Calculated properties

r2SCAN+rVV10 gives monoclinic sodium lithium indium oxide (NaLi4InO4) (No. 10) a formation energy of -1.95 eV/atom.
r2SCAN+rVV10 predicts that trigonal strontium lead selenide (Sr2PbSe3) (No. 164) (remark: without LO-TO splitting) has a highest zone-center phonon of 185 cm-1.
r2SCAN+rVV10 gives monoclinic H3LiSe2 (No. 12) a density of 2.42 g/cm³, an energy above competing phases of 39 meV/atom and a cohesive energy of 2.67 eV/atom.
DFT (PBEsol) predicts that tetragonal ZrZnIn2 intermetallic (No. 123) has a resistivity at 300 K of a square wire 8 nm wide of 31.3 μΩ cm.
r2SCAN meta-GGA gives monoclinic potassium pyrosulphate (K2S2O7) (No. 5) a volume of 16.5 Å³/atom. Experimentally, K2S2O7 (C2/c) has a volume of 14.95 Å³/atom (diffraction).
r2SCAN, for the best-conducting or the mean polarisation gives hexagonal indium tantalum sulfide (InTaS2) (No. 194) an energy of the lowest plasmon for the best-conducting or the mean polarisation of 19.86 eV.
r2SCAN+rVV10 predicts that orthorhombic FSZr (No. 59) has a volume of 18.8 Å³/atom.
HSE06 hybrid DFT gives CdI2-type silicon(IV) sulfide (No. 164) a theoretical least direct gap of 2.85 eV.